| crystal | symmetry | system | theory | remark | result | lab value |
|---|---|---|---|---|---|---|
| tetragonal InSn (110) surface | P4/mmm | d_slab = 9.4 Å | GGA-PBE | - | mean nearest-neighbour (NN) spacing 3.166 Å; extent of the slab's atomic coordinates along the surface normal 6.923 Å; minimum interatomic distance 3.114 Å | - |
| zinc-blende AlP | F-43m | neutral H interstitial, 54-atom cell, P-rich | DFT-LDA | doubtful: it includes the strain energy of another functional's geometry | formation enthalpy 1.5 eV | - |
| rhombohedral Li₇AgAuN₃ | R3m | - | GGA-PBE | doubtful: the cell and its end members may not have kept one structure | alloy formation enthalpy from the R-3m parent compounds Li₇Ag₂N₃ and Li₇Au₂N₃ -2.118 meV atom⁻¹ | - |
| TiSi | Cmmm | Hf substituting for Ti, 25% Hf | rev-vdW-DF2 | - | electronic density of states near the Fermi level (within about 0.4 eV) 0.615 states/eV per atom | - |
| monoclinic ordered Hf₀.₅Zr₀.₅Se₂ | C2/m | ultrathin sheet, 1 monolayer | PBE+D3(BJ) | - | energy of cleavage 0.4 J/m^2 | - |
| hexagonal SnC | P6₃mc | - | GGA-PBE | - | calculated maximum gap around the Fermi energy 0.678 eV; calculated HOMO-LUMO energy gap ΔEHL 0.678 eV | - |
| rhombohedral InGaAsSb (11-20) surface | R3m | d_slab = 8.5 Å | DFT-LDA | - | surface energy 0.5 J/m^2 | - |
| epsilon-InSe | - | ultrathin sheet, 3 layers thick | PBE+D3(BJ) | - | conduction band minimum below the vacuum level 4.7 eV | InSe (layered, R3m): electron affinity 4.45 eV (few layers) |
| trigonal HfSSe | P3m1 | ultrathin sheet, 2 layers thick | PBE+D3(BJ) | - | conduction band minimum below the vacuum level 5.1 eV | - |
| rhombohedral Al₂O₃ (11-20) surface | R-3 | d_slab = 4.8 Å | DFT-LDA | doubtful: it includes the strain energy of another functional's geometry | surface energy 2.0 J/m^2 | Al2O3 (phase not stated): mean surface energy 0.9 J/m² |
| trirutile-type MgTa₂O₆ (001) surface | - | d_slab = 4.6 Å | PET-MAD-S 1.6 (machine-learned potential) | - | surface energy 2.9 J/m^2 | - |
| orthorhombic Sr₃CaHF₇ | Amm2 | neutral fluorine monovacancy (site 2 of 5), periodic cell with 24 atoms | HSE06@PBE | - | calculated maximum gap around the Fermi energy 3.476 eV; calculated HOMO-LUMO energy gap ΔEHL 1.551 eV; M_tot per cell 1 Bohr magnetons; highest spin magnetic moment among all atomic sites 0.032 Bohr magnetons | - |